compound & symmetry & system & method & result & observed \\
\hline
cubic silver orthomolybdate & - & structure from r2SCAN relaxation & G0W0 from HSE06 & calculated least direct gap 4.46 eV & optical gap 3.38 eV (the highest of five samples, the lowest being 3.30 eV, at an unstated temperature, by diffuse reflectance, on a powder) \\
K$_{3}$Cu$_{3}$Th$_{2}$S$_{7}$ & Cmcm, no. 63 & structure from r2SCAN relaxation & G0W0 from PBE & calculated least direct gap 2.73 eV & optical gap 2.49 eV (at an unstated temperature, by optical spectroscopy) \\
Ag3VO4 & C2/c & on the r2SCAN structure & G0W0 from HSE06 & calculated least direct gap 3.07 eV & - \\
Zr3Pd4Bi4 & I-42m & - & GW (G0W0 from r2SCAN) & calculated least direct gap 1.10 eV; quasiparticle weight at valence top 0.76; quasiparticle weight at conduction bottom 0.76; calculated band gap with spin-orbit coupling 0.49 eV; calculated least direct gap with spin-orbit coupling 0.99 eV & - \\
Rb2KPa3S8 & R3m & - & DFT-HSE06 & calculated least direct gap 0.29 eV & - \\
LiYbAlF$_{6}$ & P$\bar{3}$1c, no. 163 & - & GW (G0W0 from HSE06) & calculated least direct gap 6.44 eV & - \\
Ba2TiO3F & P4/nmm & - & DFT-HSE06 & calculated least direct gap 1.70 eV & - \\
Cu$_{2}$MgO$_{4}$ & Pbcm, no. 57 & - & GW (G0W0 from r2SCAN) & calculated least direct gap 1.63 eV; calculated band gap with spin-orbit coupling 1.51 eV; calculated least direct gap with spin-orbit coupling 1.63 eV & - \\
Cu2MgSiTe3S & Cm, no. 8 & - & GW (G0W0 from r2SCAN) & calculated least direct gap 1.90 eV; calculated band gap with spin-orbit coupling 1.82 eV; calculated least direct gap with spin-orbit coupling 1.82 eV & - \\
Rb$_{8}$I$_{3}$Br$_{4}$ & C2/m, no. 12 & - & DFT-HSE06 & calculated least direct gap 0.74 eV; calculated band gap with spin-orbit coupling 0.49 eV & - \\
AgSbO3 & Fd-3m & on the r2SCAN structure & G0W0 from HSE06 & calculated least direct gap 3.27 eV & optical gap 2.3 eV (at room temperature, by spectroscopic ellipsometry, on a polished pressed pellet) \\
SrCu2O2 & I41/amd & - & GW (G0W0 from r2SCAN) & calculated least direct gap 3.25 eV; calculated band gap with spin-orbit coupling 3.22 eV; calculated least direct gap with spin-orbit coupling 3.22 eV & band gap 3.34 eV (polycrystal, spectroscopic ellipsometry), band gap 3.3 eV (298 K) \\
yttrium monochloride (YCl) & R$\bar{3}$m, no. 166 & - & r2SCAN+rVV10 & calculated least direct gap 0.97 eV & - \\
Cu2Ga2Te3Se & C2 & - & GW (G0W0 from r2SCAN) & calculated least direct gap 1.35 eV; calculated band gap with spin-orbit coupling 1.22 eV; calculated least direct gap with spin-orbit coupling 1.22 eV & - \\
copper diphosphide (CuP$_{2}$) & P2$_{1}$/c, no. 14 & structure from r2SCAN relaxation & G0W0 from HSE06 & calculated least direct gap 1.66 eV & - \\
Li$_{3}$ScTi$_{2}$S$_{6}$ & P$\bar{1}$, no. 2 & - & DFT-HSE06 & calculated least direct gap 1.35 eV & - \\
Rb$_{8}$Br$_{4}$Cl$_{3}$ & C2/m, no. 12 & - & DFT-HSE06 & calculated least direct gap 0.88 eV & - \\
Ba$_{3}$ReN$_{4}$ & Pmn2$_{1}$, no. 31 & - & DFT-HSE06 & calculated least direct gap 0.58 eV; calculated band gap with spin-orbit coupling 0.45 eV & - \\
CaAg6F12 & P-1 & - & DFT-HSE06 & calculated least direct gap 1.62 eV & - \\
SrV$_{6}$O$_{11}$ & P2$_{1}$/m, no. 11 & - & r2SCAN+U & calculated least direct gap 0.31 eV & - \\
CsCo$_{2}$Se$_{2}$ & I4/mmm, no. 139 & - & DFT-HSE06 & calculated least direct gap 1.40 eV & - \\
Tl$_{2}$Fe$_{3}$S$_{4}$ & Ibam, no. 72 & - & DFT-HSE06 & calculated least direct gap 1.78 eV; calculated band gap with spin-orbit coupling 1.75 eV & - \\
Ag$_{2}$NiCoF$_{7}$ & Imma, no. 74 & - & r2SCAN+U & calculated least direct gap 0.54 eV & - \\
Rb$_{3}$BiF$_{7}$ & Cm, no. 8 & - & DFT-HSE06 & calculated least direct gap 1.50 eV; calculated band gap with spin-orbit coupling 1.41 eV & - \\